DFT results

[r2SCAN] L12 MnZn3 (#221): volume = 13.8 Å³ per atom [observed: volume 14.38 Å³/atom (diffraction)]
[r2SCAN+U+rVV10] FeBr3 (Pnnm): volume = 25.8 Å³ per atom
[PBE] Co2FeGa (#221): volume = 11.8 Å³ per atom [observed: Co2FeGa (Fm-3m): volume 11.80 Å³/atom (diffraction)]
[r2SCAN+rVV10] double perovskite Cs2KAgF6: volume = 19.0 Å³ per atom [observed: volume 19.31 Å³/atom (diffraction)]